crystal & space group & system & experiment & method & remark & result \\
\hline
NiTi$_3$Hf$_3$Sb$_2$ & P$\bar{6}$2m & - & - & r2SCAN meta-GGA & - & abs(C$_Q$) for Ti 6.88 MHz; position of the highest-frequency peak in the titanium NQR spectrum 1.38 MHz; V$_{zz}$(Ni) 2.41 ×10²¹ V/m²; Ni-site field-gradient asymmetry parameter 0.08; abs(C$_Q$) for Ni 9.43 MHz; position of the highest-frequency peak in the nickel NQR spectrum 4.72 MHz \\
AuPt$_6$W & P4/mmm & - & - & r2SCAN meta-GGA & - & real part of the dielectric function at 633 nm -10; imaginary part of the dielectric constant at a wavelength of 633 nm 46 \\
AuNiCuO$_4$ & Imma & - & - & r²SCAN+U & - & 2p-projected electron count per O site in the occupied bands 5.0; normalized first moment of the occupied O 2p projected density of states about E$_F$ -4.32 eV \\
CdCsAsSe$_3$ & P2$_1$/c & - & volume = 32.15 Å³/atom (296 K, diffraction) & r²SCAN+rVV10 & - & mean atomic volume 32.4 Å³ per atom \\
K2Li2CeS4 & C2/m & - & - & r2SCAN meta-GGA & - & DOS-weighted average of E − E$_{VBM}$ over occupied S 3p states -1.13 eV \\
Tm$_3$CeK$_3$S$_8$ & R$\bar{3}$m & - & - & HSE06 hybrid DFT & 4f levels left out & theoretical energy band gap 2.52 eV \\
CdBaCs$_2$Cl$_6$ & Fm$\bar{3}$m & - & - & r²SCAN+rVV10 & - & density of states effective mass for electrons 0.42 m_0; effective DOS N$_c$ (T = 300 K) 6.8e+18 cm^-3; energy separation between the two lowest conduction bands 1.24 eV; m$_h$* 1.1 m_0; hole density-of-states effective mass 8.7 m_0; effective density of states for holes at room temperature 6.4e+20 cm^-3 \\
SnPt$_3$Sr$_2$Ge$_4$ & P$\bar{4}$m2 & Sn-119 Mossbauer data & - & r2SCAN meta-GGA & - & Sn Mössbauer isomer shift with respect to CaSnO$_3$ or SnO$_2$ 2.05 mm/s; quadrupole splitting ΔE$_Q$ of Sn 1.30 mm/s; V$_{zz}$(Sn) -15.7 ×10²¹ V/m²; Sn-site field-gradient asymmetry parameter 0.00 \\
Ir$_2$FeZr$_3$ & Cmmm & - & - & r2SCAN meta-GGA & - & saturation magnetic polarisation J$_s$ 0.15 T; spin polarization ratio at the Fermi level 17 % \\
AlIn$_2$LaSe$_6$ & C2/c & - & - & r²SCAN+rVV10 & - & average La Bader charge 1.90 e; average In Bader charge 1.18 e; average Al Bader charge 2.21 e; average Se Bader charge -1.08 e \\
Mg3Rh2PdIn3 & P-62m & - & - & r2SCAN meta-GGA & - & lightness in the CIE L*a*b* color space 76; CIELAB a* 4; colour coordinate b* 7; metric chroma C*$_{ab}$ 8 \\
MnZnLi$_4$O$_6$ & C2 & - & - & r²SCAN+U & - & separation of the two highest valence bands in the VBM spin channel 0.00 eV \\